First-principles data

CaAl₂As₂ (calcium aluminum arsenide) (R3̄m, #166) by evGW@r2SCAN → computed direct band gap 1.965 eV
hydrogen (Pa3̄, #205), at 1 GPa by GW (G0W0@r2SCAN) → computed direct band gap 15.45 eV; vs observed: H2 (P63/mmc) at ambient pressure: band gap = 14.5 eV (vacuum-ultraviolet absorption)
BWO (Aea2, #41) by r2SCAN+SOC → computed direct band gap 2.486 eV
CsRb₃I₈ (cesium rubidium iodide) (Cm, #8) by r2SCAN → computed direct band gap 1.777 eV
Sc₃AlN₄ (scandium aluminum nitride) (Pm3̄m, #221) by PBEsol → computed direct band gap 0.291 eV
MgZnS₂ (magnesium zinc sulfide) (P3m1, #156), +3% uniaxial strain along [1-100] by HSE06 → computed direct band gap 3.516 eV
In₄AlSb₅ (indium aluminum antimonide) (I4̄m2, #119) by LC-ωPBE → computed direct band gap 4.713 eV
Hg₃ZnSeTe₃ (Pmm2, #25), +2.4% biaxial strain in the (001) plane, other dimensions held by HSE06 → computed direct band gap 0.197 eV
C₂INO (P1̄, #2), on the lattice of C2BrNO by TASK → computed direct band gap 2.682 eV
MgTlO₆I (P312, #149) by HSE06 → computed direct band gap 2.409 eV
BaAuO₄ (barium gold oxide) (P1̄, #2), on the lattice of BaCuO4 by r2SCAN → computed direct band gap 0.788 eV
R-niobium(V) oxide (C2/m, #12), +2% uniaxial strain along [010] by evGW@r2SCAN → computed direct band gap 5.163 eV; vs observed: unstrained Nb2O5 (orthorhombic, Pbam): band gap = 3.5 eV